Computed values

Formula, Space group, System, expt., Method, Result
B2 N1 P1, C2/m, -, -, LDA, calculated minimum direct band gap 0.997 eV
Au1 Br1, -, free-standing 2D crystal, -, PBE, lattice constant a 5.967 Å; nearest-neighbor distance averaged over all atoms 2.488 Å; height difference Δz between the highest and lowest atoms 3.982 Å; minimum first-shell coordination distance d_min of Br 2.488 Å; first-shell Br bond distance (max.) 2.488 Å
Hf1 S2 Se2 Zr1, -, "free-standing 2D crystal, biaxial in-plane strain ε = -2%", -, MACE-MPA-0 (machine-learned potential), strain energy per atom 8.383 meV/atom; average in-plane stress (tensile positive) -1.759 N/m
Bi1 S1 Sb1 Te2, Cm, -, -, PET-OMAD-S (machine-learned potential), bulk modulus B 29 GPa
M'-type YTaO4, -, -, "optical gap 5.1 eV (at an unstated temperature, from absorption and luminescence, on a powder)", GW (G0W0 from PBE), calculated E_gap 5.74 eV
TiNbGeSi3, C2, +0.5% uniaxial strain along [100], -, SevenNet-0 (machine-learned potential), strain energy per atom 0.166 meV/atom; uniaxial stress (tension positive) 0.700 GPa
Cd1 In2 Se4, Ama2, -, -, PBE, V/N 30.5 Å3/atom
Hf1 O6 Sr2 Ti1, P4/m, +0.75% biaxial strain parallel to (001), -, PBE, lattice constant a 5.710 Å; unit cell dimension c 4.067 Å; crystallographic density Dx 6.232 g/cm³; nearest-neighbor distance averaged over all atoms 2.140 Å; minimum first-shell coordination distance d_min of Hf 2.034 Å; first-shell Hf bond distance (max.) 2.087 Å